Computed values

compound  space group  system  theory  remark  result  lab value
AuSnSb  P213  -  GGA-PBEsol  -  calculated energy band gap 0.00 eV  -
TiSrO3  R3c, rhombohedral  -  HSE06 hybrid DFT  -  calculated energy band gap 3.63 eV  TiSrO3 (perovskite, Pm-3m): band gap = 3.25 eV (indirect)
Ga2ZnCoLa  I-4m2, tetragonal  -  LAK  doubtful: it includes the strain energy of another functional's geometry  formation energy -0.46 eV per atom  -
Al2BaSiSe6  P1, triclinic  (010) plane strained biaxially by +2.4%, remaining dimensions unchanged  r2SCAN meta-GGA  without LO-TO splitting  highest-frequency Γ mode without LO–TO splitting 433 cm⁻¹  -
InS  Pnnm, orthorhombic  (010) biaxial strain, ε = -1.5%  DFT-LDA  doubtful: it relaxed to a cell whose proportions differ from the given one's by over 8%  cell volume per atom 21.8 Å^3/atom  unstrained InS (Pnnm): volume = 23.29 Å³/atom (diffraction)
Ca8CoPt  Fm-3m  -  HSE06 hybrid DFT  doubtful  formation energy referenced to the Pm-3m phases of Ca4Co and Ca4Pt -4.863 meV atom⁻¹  -
ordered MgS0.8Te0.2  I-4m2, tetragonal  (001) biaxial strain, ε = -1%  GGA-PBEsol  -  cell volume per atom 24.3 Å^3/atom  -
AlHf2Si2  Immm, orthorhombic  (010) biaxial strain, ε = +1.6%  PET-MAD-S 1.6 (machine-learned potential)  -  cell volume per atom 16.8 Å^3/atom  -
SiC  C2/m  -  r2SCAN meta-GGA  -  lowest zone-centre optic mode frequency (negative when imaginary) 229.9 cm⁻¹  -
MgAg2GeTe4  I-4, tetragonal  -  r2SCAN meta-GGA  -  hole effective mass (harmonic mean over directions) 0.222 m₀; Voigt–Reuss–Hill shear modulus 13.87 GPa; E_VRH 37.47 GPa; single-crystal elastic constant C11 53.56 GPa; single-crystal elastic constant C12 35.12 GPa  -
CsI2  C2/m  +1% biaxial strain in the (100) plane  GGA-PBEsol  -  cell volume per atom 52.7 Å^3/atom  -
TlYK2I6  R3, rhombohedral  -  MVS  -  hole effective mass (harmonic mean over directions) 1.520 m₀  -